Computed values

Cd$_{4}$PbS$_{3}$Se$_{2}$ (Imm2, No. 44) / DFT (LDA) / computed VBM–CBM gap: 1.54 eV
TiNi$_{2}$Al$_{9}$ (P$\bar{1}$, No. 2) / DFT (r2SCAN) / average DOS within approximately ±0.4 eV of the Fermi level: 0.437 states/eV per atom / isotropic shear modulus μ (Hill approximation): 46.98 GPa / modulus of elasticity (Hill average): 124.2 GPa / max. Γ phonon freq. (computed cell): 399.9 cm⁻¹ / Voigt-Reuss-Hill Poisson ratio ν$_{VRH}$: 0.322 / polycrystalline longitudinal sound velocity: 6.778 km s⁻¹
SrCd$_{2}$P$_{2}$ (P$\bar{3}$m1, No. 164), on the lattice of CaCd2P2 / vdW-DF-cx / computed direct band gap: 1.100 eV; vs experiment: SrCd2P2 (P-3m1): band gap 1.29 eV (a direct gap, at 298 K, by photoluminescence, on a powder)
Lu$_{2}$S$_{3}$ (lutetium sesquisulfide) (R$\bar{3}$, No. 148) / hybrid DFT (HSE06) / computed VBM–CBM gap: 3.27 eV; vs experiment: Lu2S3 (corundum, R-3c): band gap 3.18 eV
A15 vanadium-gallium, on the lattice of V3Al / DFT-PBEsol (remark: doubtful) / net spin moment: 0.00 μB/atom
AlB$_{2}$ (aluminium diboride) (P6/mmm, No. 191), -0.5% uniaxial strain along [0001] / MACE-MPA-0 (machine-learned potential) / frequency of the lowest Γ-point optical mode (negative values denote imaginary frequencies): 246.1 cm⁻¹
KLaS$_{2}$ (potassium lanthanum sulfide) (R$\bar{3}$m, No. 166), -3% uniaxial strain along [1-100] / PET-OMat-S (machine-learned potential) / frequency of the lowest Γ-point optical mode (negative values denote imaginary frequencies): 86.82 cm⁻¹
Sc$_{6}$InN$_{7}$ (Immm, No. 71) / DFT (r2SCAN) / hole effective mass (harmonic mean over directions): 0.416 m_e
Nb$_{4}$Co$_{4}$Ga$_{2}$BiSb (I$\bar{4}$, No. 82) / HSEsol (remark: without LO-TO splitting) / ω$_{max}$(Γ): 304 cm⁻¹
BeCdZn$_{4}$S$_{2}$TeSe$_{3}$ (P1, No. 1) / r2SCAN+D3(BJ) / conduction-band effective mass: 0.17 m_e
BCl₂KO₃Zn₂ (R32), +1.5% isotropic strain within the (0001) plane / hybrid DFT (HSE06) (remark: without LO-TO splitting) / ω$_{max}$(Γ): 1258 cm⁻¹
In2O3 (P63/mmc) / r2SCAN+SOC / volume: 13.4 Å^3/atom; vs experiment: In2O3 (R-3c): volume 12.61 Å³/atom (diffraction)
LaPdGe$_{2}$Si (I4mm, No. 107), +1% biaxial strain in the (100) plane / DFT (r2SCAN) / average DOS within approximately ±0.2 eV of the Fermi level: 0.239 states/eV per atom / mean in-plane normal stress in the tension-positive convention: 1.092 GPa
PbO2 (Pnma) / optB88-vdW (remark: doubtful: it includes the strain energy of another functional's geometry) / ΔH$_{f}$: -1.05 eV atom⁻¹; vs experiment: PbO2 (β, P42/mnm): formation enthalpy -0.9557 eV/atom (298 K)
ordered SnW$_{0.5}$Mo$_{0.5}$Te$_{4}$ (P3m1, No. 156) / DFT (LDA) (remark: doubtful: it includes the strain energy of another functional's geometry) / ΔH$_{f}$: -0.03 eV atom⁻¹
Zr$_{5}$Ga (Cmmm, No. 65) / DFT (r2SCAN) / frequency of the lowest Γ-point optical mode (negative values denote imaginary frequencies): 94.17 cm⁻¹
LiTaTe2 (P63/mmc) / hybrid DFT (HSE06) / ΔH$_{f}$: -0.69 eV atom⁻¹
CrGaV2O8 (C2/m) / rVV10 (remark: doubtful: it includes the strain energy of another functional's geometry) / ΔH$_{f}$: -2.29 eV atom⁻¹
MgSnPAs (I2$_{1}$2$_{1}$2$_{1}$, No. 24) / TPSS / computed VBM–CBM gap: 1.10 eV
Ba2Cu2STeSe (Cm), +1% biaxial strain in the (001) plane / hybrid DFT (HSE06) (remark: without LO-TO splitting) / ω$_{max}$(Γ): 251 cm⁻¹
full-Heusler MnRh2Sb (Fm-3m) / TM / net spin moment: 1.23 μB/atom
Cs$_{2}$SeS$_{2}$ (Cmc2$_{1}$, No. 36) / r2SCAN+D3(BJ)-ATM / total (electronic + ionic) dielectric constant: 7.3
Ti$_{2}$RuNiAl$_{2}$ (P$\bar{6}$m2, No. 187) / SevenNet-l3i5 (machine-learned potential) / frequency of the lowest Γ-point optical mode (negative values denote imaginary frequencies): -47.51 cm⁻¹
Mg$_{2}$LaCdP$_{3}$ (P6$_{3}$/mmc, No. 194) / WC (remark: doubtful: it includes the strain energy of another functional's geometry) / ΔH$_{f}$: -0.78 eV atom⁻¹
Cu3AsSe3S (R3m), at 2 GPa / MN15-L / computed VBM–CBM gap: 0.00 eV
CaWS4 (I41/a) / SevenNet-0+D3(BJ) (machine-learned potential) / volume: 23.3 Å^3/atom
SrAgPO4 (Cmcm) / DFT-PBEsol / transverse elastic wave velocity in the polycrystal: 2.294 km s⁻¹ / θ$_{D}$ from the mean sound velocity: 320.6 K
AlBN2 (Pmc21), at 6 GPa / DFT (r2SCAN) / frequency of the lowest Γ-point optical mode (negative values denote imaginary frequencies): 264.4 cm⁻¹ / direction-averaged lattice contribution to the thermal conductivity at 300 K: 82.43 W m-1 K-1 / isotropic average of the lattice thermal conductivity tensor at 300 K in the absence of isotopic disorder: 83.99 W m-1 K-1
ScPdCdZn (F-43m) / hybrid DFT (HSE06) / volume: 17.6 Å^3/atom
InTe (indium(II) telluride) (Fmm2, No. 42) / optPBE-vdW / ΔH$_{f}$: -0.33 eV atom⁻¹; vs experiment: InTe (I4/mcm): formation enthalpy -71.2 kJ/mol, or -0.369 eV/atom (298.15 K, direct synthesis in a calorimetric bomb)
CdP$_{2}$ (cadmium diphosphide) (Pna2$_{1}$, No. 33) / PET-OMat-S+D3(BJ) (machine-learned potential) / volume: 23.0 Å^3/atom; vs experiment: volume 23.07 Å³/atom (diffraction)
NaLi$_{2}$VO$_{4}$ (I$\bar{4}$2m, No. 121) / DFT-PBEsol / c$_{13}$: 49.10 GPa / c$_{33}$: 44.20 GPa / c$_{44}$: 40.71 GPa / Voigt-Reuss-Hill Poisson ratio ν$_{VRH}$: 0.299 / polycrystalline longitudinal sound velocity: 5.561 km s⁻¹ / transverse elastic wave velocity in the polycrystal: 2.978 km s⁻¹